{"formula": "skutterudite cobalt triarsenide", "sg": "Im-3, no. 204", "xc": "r2SCAN, Reuss's bound at 300 K", "bulk modulus K [GPa]": 119, "measured": "bulk modulus 101 GPa (skutterudite)"}
{"formula": "Ti2AlC MAX phase", "xc": "PBE", "bulk modulus K [GPa]": 137, "measured": "bulk modulus 139.6 GPa (300 K, resonant ultrasound spectroscopy)"}
{"formula": "rutile germanium(IV) oxide", "xc": "r2SCAN+D3", "bulk modulus K [GPa]": 258, "measured": "bulk modulus 257.6 GPa (rutile structure, 298 K, adiabatic)"}
{"formula": "C (carbon)", "sg": "Fd-3m, no. 227", "xc": "MS2", "bulk modulus K [GPa]": 466, "measured": "bulk modulus 442 GPa (diamond, ultrasonic measurement)"}
{"formula": "brucite Mg(OH)2", "sg": "P-3m1", "xc": "revPBE+D3, Reuss's bound, as under hydrostatic pressure", "bulk modulus K [GPa]": 54, "measured": "bulk modulus 46 GPa (Brillouin scattering)"}
{"formula": "BaMn2P2", "sg": "I4/mmm, no. 139", "xc": "HSE06+D3", "bulk modulus K [GPa]": 59}
{"formula": "O3-lithium cobalt dioxide", "xc": "r2SCAN+U", "bulk modulus K [GPa]": 164, "measured": "bulk modulus 149.2 GPa"}
{"formula": "Ni2Si (dinickel silicide)", "sg": "Pnma, no. 62", "xc": "MS2", "bulk modulus K [GPa]": 219, "measured": "bulk modulus 147 GPa (orthorhombic Pbnm, x-ray diffraction)"}
{"formula": "CeCu2Si2", "sg": "I4/mmm", "xc": "PBEsol", "bulk modulus K [GPa]": 129, "measured": "bulk modulus 125 GPa"}
{"formula": "rock-salt RbF", "sg": "Fm-3m", "xc": "LDA", "bulk modulus K [GPa]": 38, "measured": "bulk modulus 26.7 GPa (ultrasonic)"}
{"formula": "alpha-SnSe", "sg": "Pnma", "xc": "PBE, Reuss's bound, as under hydrostatic pressure", "bulk modulus K [GPa]": 22, "measured": "bulk modulus 31.1 GPa (alpha-SnSe, GeS type, orthorhombic Pnma, synchrotron powder XRD in DAC)"}
{"formula": "zinc-blende ZnS", "sg": "F-43m, no. 216", "xc": "HSE06", "bulk modulus K [GPa]": 75, "measured": "bulk modulus 76.5 GPa (cubic, single crystal, 293 K, from single-crystal elastic constants)"}
{"formula": "Fe2As (diiron arsenide)", "sg": "P4/nmm, no. 129", "xc": "r2SCAN+D3", "bulk modulus K [GPa]": 111, "measured": "bulk modulus 168.6 GPa (high-pressure synchrotron X-ray diffraction)"}
{"formula": "rock-salt europium sulphide", "xc": "r2SCAN+D4", "bulk modulus K [GPa]": 56, "measured": "bulk modulus 61.5 GPa (NaCl-type (B1), X-ray diffraction under pressure)"}
{"formula": "triclinic cupric tungstate", "xc": "HSEsol", "bulk modulus K [GPa]": 123, "measured": "bulk modulus 139 GPa (triclinic cuproscheelite, high-pressure powder x-ray diffraction)"}
{"formula": "cubic Laves phase LaAl2", "sg": "Fd-3m", "xc": "vdW-DF2", "bulk modulus K [GPa]": 60, "measured": "bulk modulus 69 GPa"}
{"formula": "CeRhAs", "sg": "Pnma, no. 62", "xc": "r2SCAN+rVV10, Reuss's bound, as under hydrostatic pressure", "bulk modulus K [GPa]": 93, "measured": "bulk modulus 70 GPa (250 K, synchrotron powder XRD in a diamond anvil cell to 2.5 GPa)"}
{"formula": "CsMnBr3 (caesium manganese bromide)", "sg": "P63/mmc, no. 194", "xc": "RPBE", "bulk modulus K [GPa]": 8}
{"formula": "Tl2SeO4 (thallous selenate)", "sg": "Pnma, no. 62", "xc": "PBEsol", "remark": "it relaxed far from the starting structure", "bulk modulus K [GPa]": 28}
{"formula": "NaMgF3 (sodium magnesium trifluoride)", "sg": "Pnma, no. 62", "xc": "PBE", "bulk modulus K [GPa]": 67, "measured": "bulk modulus 75.6 GPa (single crystal, Brillouin scattering)"}
{"formula": "Ni3Sn4", "sg": "C2/m", "xc": "r2SCAN0", "bulk modulus K [GPa]": 125}
{"formula": "BaFeSi4O10", "sg": "P4/ncc", "xc": "optB88-vdW, Reuss's bound, as under hydrostatic pressure", "bulk modulus K [GPa]": 82, "measured": "bulk modulus 62 GPa (gillespite I (tetragonal), single crystal, isothermal, static compression)"}
{"formula": "ZrB12 (zirconium dodecaboride)", "sg": "Fm-3m, no. 225", "xc": "LAK", "bulk modulus K [GPa]": 240, "measured": "bulk modulus 234 GPa (from elastic constants measured at low temperature)"}
{"formula": "bixbyite yttrium sesquioxide", "xc": "BLYP", "bulk modulus K [GPa]": 132, "measured": "bulk modulus 145 GPa"}